| Compound | Space group | Case | Theory | Remark | Result | measured |
|---|---|---|---|---|---|---|
| LaAgO(100) surface | P4/nmm | 8.0-Å-thick slab | HISS+SOC | doubtful: the gap is so narrow that the bands may be crossed or inverted | calculated direct band gap 0.096 eV | - |
| La4Ir3Cu | Pmm2 | - | optB88-vdW | - | average DOS within approximately ±0.4 eV of the Fermi level 0.564 states/eV per atom | - |
| Sc6In2O | Fm-3m | - | hybrid DFT (HSE06) | - | average DOS within approximately ±0.2 eV of the Fermi level 0.866 states/eV per atom | - |
| MnCo3Al4 | P4/mmm | neutral V_{Al} (14-fold site), 32-atom host supercell, chemical potentials taken from the elemental phases | DFT (r2SCAN) | doubtful: the cells may be in different spin or electronic states, so their differences needn't come from the stated change | ΔEf 3.45 eV | - |
| wurtzite CdS | P63mc | W substituting for Cd, 1 in 18 | optB88-vdW | doubtful: it includes the strain energy of another functional's geometry | substitution energy 3.80 eV | - |
| Cs2RbScF6(110) surface | Fm-3m | 13.2-Å-thick slab | r2SCAN+SOC | - | electron affinity 0.98 eV | - |
| Y2NiAl4Si2 | I4/mmm | neutral V_{Y}, 36-atom host supercell | hybrid DFT (HSE06) | - | average DOS within approximately ±0.4 eV of the Fermi level 0.262 states/eV per atom | - |
| Fe11Ge5 | Pm-3m | neutral V_{Fe} (next to 8 Fe), Ge-rich case, periodic cell with 32 atoms | PET-OMat-S (machine-learned potential) | - | ΔEf 1.45 eV | - |
| Al2Cu | P21/m | - | DFT (r2SCAN) | - | V/N 14.2 A^3/atom | Al2Cu (I4/mcm): volume = 14.96 Å³/atom (diffraction) |
| VFe8 | I4/mmm | - | DFT (PBEsol) | doubtful | ΔEf -0.07 eV/atom | - |
| Cu2ZnPbS4 | Pmn2_1 | - | DFT (PBEsol) | - | ΔEf -0.37 eV/atom | - |
| β-Co2As2O7 | C2/m | - | DFT (PBEsol) | doubtful: it relaxed to a cell whose proportions differ from the given one's by over 8% | net magnetization 0.55 μ_B/atom | - |
| Hf2TaS2Se4 | P3m1 | - | HSE06+D3(BJ) | - | average DOS within approximately ±0.4 eV of the Fermi level 0.216 states/eV per atom | - |
| Nd2CN2O2 | P-3m1 | - | DFT (PBEsol) | - | ΔEf -2.07 eV/atom | - |
| La2ZnCrO6(11-20) surface | R-3 | 8.3-Å-thick slab | HSEsol | - | electron affinity 4.28 eV | - |
| BaMgAu2Zn | - | (100) thin film, t ≈ 9 Å, outermost Au atoms replaced with Pd | WC | - | average DOS within approximately ±0.2 eV of the Fermi level 0.471 states/eV per atom | - |
| Na4NpO5 | I4/m | P substituting for O (6-fold site), 1 in 20 | hybrid DFT (HSE06) | - | calculated largest gap near EF 1.445 eV; calculated ε(lowest unoccupied) − ε(highest occupied) 0.996 eV; total spin moment ms of the cell 3 μB; largest single-site spin moment (m_max) 1.288 μB | - |
| Pb4SnS5 | I4/m | - | hybrid DFT (HSE06) | - | calculated direct band gap 0.534 eV | - |
| BaPdO3 | C2/m | - | hybrid DFT (HSE06) | doubtful | harmonic mean of the directional hole effective masses 2.436 mₑ | - |
| RuPd3Ni2 | P2/m | - | PBEsol+DMFT | - | calculated band gap 0.00 eV | - |
| MnFeAs | P-62m | P substituting for As (next to 6 Fe and 3 Mn), 1 in 9 | DFT (PBEsol) | - | average DOS within approximately ±0.4 eV of the Fermi level 0.610 states/eV per atom; spin polarisation of the electronic states near the Fermi level -41.96 %; total spin moment ms of the cell 37.37 μB; largest single-site spin moment (m_max) 2.931 μB | - |
| ScHfPt | Pnma | neutral O_{i}, 24-atom host supercell | DFT (r2SCAN) | - | average DOS within approximately ±0.4 eV of the Fermi level 0.601 states/eV per atom | - |
| Pt3In7 | Im-3m | - | HSE12s | - | average DOS within approximately ±0.4 eV of the Fermi level 0.209 states/eV per atom | - |
| MnRuCoSn | F-43m | - | DFT (r2SCAN) | - | average DOS within approximately ±0.4 eV of the Fermi level 0.807 states/eV per atom; spin polarisation of the electronic states near the Fermi level 20.21 %; largest single-site spin moment (m_max) 3.560 μB | - |
| Mo3VSe7Te | Cm | two-dimensional (2D) nanosheet, 1-layer | r2SCAN+D3(BJ)-ATM | - | ΔEf -0.61 eV/atom | - |
| MgCd5Se2Te4 | P3m1 | - | HLE17 | - | calculated largest gap near EF 1.189 eV; calculated ε(lowest unoccupied) − ε(highest occupied) 1.189 eV | - |
| VBiO3(100) surface | Pnma | 8.4-Å-thick slab | LDA+U | doubtful: it includes the strain energy of another functional's geometry | surface energy 1.42 J/m2 | - |
| TiTaPtAl3 | Amm2 | Ir substituting for Pt, 1 in 6 | DFT (PBEsol) | - | average DOS within approximately ±0.4 eV of the Fermi level 0.513 states/eV per atom | - |
| TlF(010) surface | Pmmn | 4.4-Å-thick slab | DFT (PBEsol) | - | ionization potential 6.03 eV | - |
| BaCaCdSb2(100) surface | Cmc2_1 | 4.7-Å-thick slab | WC | doubtful: it includes the strain energy of another functional's geometry | surface energy 0.77 J/m2 | - |
| InGa7P8 | Amm2 | N_{P} (site 3 of 4), site fraction 1/16 | PET-OMat-S (machine-learned potential) | - | substitution energy 1.14 eV | - |
| FeCoTe4 | P2/m | - | hybrid DFT (HSE06) | doubtful: it includes the strain energy of another functional's geometry | ΔEf -0.13 eV/atom | - |